Calculated properties

- orthorhombic RbS3Ta in Pna21: r2SCAN+rVV10 density ρ 4.64 g cm⁻³, formation energy with respect to competing phases -22 meV atom⁻¹, cohesion energy 5.01 eV/atom
- trigonal Ba3MgO9Pa2 in P-3m1: r2SCAN net spin moment 0.00 Bohr magnetons per atom
- rhombohedral B2O6SrTi in R-3: r2SCAN net spin moment 0.00 Bohr magnetons per atom
- Na4Cu4Se3S in P-6m2: DD-r2SCANH with spin-orbit coupling offset of the lowest direct gap above the band gap computed with DD-r²SCANH 0.00 eV
- tetragonal B2Nb5P in I4/mcm: PBEsol V/N 13.6 Å³ per atom
- hexagonal Ge3U5 in P63/mcm: PBE V/N 21.6 Å³ per atom; vs experiment: volume 23.05 Å³/atom (diffraction)
- tetragonal Ru2Si2Y in I4/mmm: PBE V/N 16.8 Å³ per atom
- KCuF4 in I4/mcm: HSE06 calculated band gap Eg 4.17 eV
- MgVO3 in Cmcm: HSE06 calculated band gap Eg 4.20 eV
- monoclinic Li5O4Y in C2/m: r2SCANh calculated band gap Eg 5.93 eV
- tetragonal La2O9Ti3 in P4/mmm: r2SCAN V/N 12.6 Å³ per atom
- cubic B3LiMg4N6 in Im-3m: HSE06 calculated direct band gap 2.40 eV